Computed values

PtAg3 [Pm-3m], (111)-oriented surface, thickness t = 6.9 Å
functional: GGA-PBEsol
mean distance to the nearest neighbour: 2.801 Å
distance between the film's outermost nuclei: 4.661 Å
shortest distance between two atoms: 2.763 Å

monoclinic cobalt monogermanide [C2/m], (100)-oriented surface, thickness t = 11.3 Å
functional: DFT-LDA
density of states within about 0.2 eV of the Fermi level: 0.699 states/eV per atom

Al2PAs [R3m], (11-20)-oriented surface, thickness t = 9.9 Å
functional: HSE06 hybrid DFT
computed band gap: 1.49 eV

BaPbZr2O6 [Pmm2], lead-site bismuth, 1/4 substitution
functional: GGA-PBEsol
net spin moment of the cell: 0.997 μB
largest spin moment on one atom: 0.273 μB

stishovite (SiO2) [P42/mnm], (110) surface, 15.0 Å film
functional: GGA-PBE
ionization potential: 7.89 eV
experiment: SiO2 (amorphous): ionisation energy 9.4 eV

ZrNbO4 [P-4m2]
functional: GGA-PBE
lattice constant a: 3.594 Å
lattice constant c: 5.177 Å

rock-salt AlAs [Fm-3m], (001) surface, 15.9 Å film
functional: PBE+D3(BJ)
remark: doubtful: it includes the strain energy of another functional's geometry
surface energy: 0.74 J/m2

HfTiTa2O8 [I4/mmm]
functional: MACE-MPA-0 (machine-learned potential)
formation energy: -2.98 eV/atom

Fe2CoNi [P4/mmm], (110)-oriented surface, thickness t = 3.4 Å
functional: DFT-LDA
mean distance to the nearest neighbour: 2.368 Å
distance between the film's outermost nuclei: 1.792 Å
shortest distance between two atoms: 2.331 Å

Hf3GeSi4O16 [P1]
functional: GGA-PBE
remark: doubtful: it includes the strain energy of another functional's geometry
energy of mixing from HfSiO4 and GeSiO4 in the P21 structure: -2.613 meV/atom

gallium(III) sulfide [R-3c]
functional: DFT-LDA
elastic constant C44: 23.06 GPa
Poisson's ratio (Hill average): 0.350
longitudinal speed of sound in a polycrystal: 5.752 km/s
transverse speed of sound in a polycrystal: 2.764 km/s
elastic Debye temperature: 355.5 K

PdPb2 [I4/mcm], lead-site gallium, 1/16 substitution
functional: GGA-PBEsol
remark: doubtful: it includes the strain energy of another functional's geometry
substitution energy: 0.03 eV

rock-salt PbSe [Fm-3m], (110) surface, 8.8 Å film
functional: HSE06 hybrid DFT
computed smallest direct gap: 1.793 eV
experiment: bulk PbSe (rocksalt, Fm-3m): smallest direct gap 0.29 eV (300 K)

TaNbC [P3m1], (11-20)-oriented surface, thickness t = 6.3 Å
functional: GGA-PBE
surface energy: 3.32 J/m2

Cs2ZrPAs [Immm], (100) surface, 10.4 Å film
functional: GGA-PBE
density of states within about 0.2 eV of the Fermi level: 0.871 states/eV per atom

KO3Br [R3m], (11-20)-oriented surface, thickness t = 5.9 Å
functional: r2SCAN meta-GGA
surface energy: 0.19 J/m2

CuPt-ordered InAlP2 [R3m], (11-20) surface, 8.0 Å film
functional: HSE06@PBE
computed band gap: 2.10 eV
experiment: Al0.5In0.5P (alloy, F-43m): smallest direct gap 2.69 eV (film, 5 K)

MgMnZn2Cl8, two-dimensional crystal
functional: GGA-PBE
electron affinity: 4.25 eV

Mg4GeSnO8 [P3m1], magnesium-site silver (site 2 of 2), 1/8 substitution
functional: HSE06 hybrid DFT
computed widest gap near the Fermi level: 1.661 eV
computed gap between filled and empty levels: 0.000 eV
net spin moment of the cell: 1 μB
largest spin moment on one atom: 0.453 μB

GeSiN2O [Cm], (010)-oriented surface, thickness t = 7.5 Å
functional: RPBE
electron affinity: 4.67 eV

In5GaP6 [P31m], (10-10)-oriented surface, thickness t = 12.5 Å
functional: GGA-PBE
surface energy: 0.54 J/m2

Ge8S4Te3Se [Cm]
functional: PBE0@PBE
computed band gap: 1.68 eV

KH2N [P21/m], neutral interstitial nitrogen, vs. pure elements, 32 atoms/cell
functional: GGA-PBE
formation energy: 1.60 eV

CdMgSSe [Pmm2], sulfur-site arsenic, 1/8 substitution
functional: HSE06@PBE
computed widest gap near the Fermi level: 1.032 eV
computed gap between filled and empty levels: 0.995 eV
net spin moment of the cell: 1 μB
largest spin moment on one atom: 0.227 μB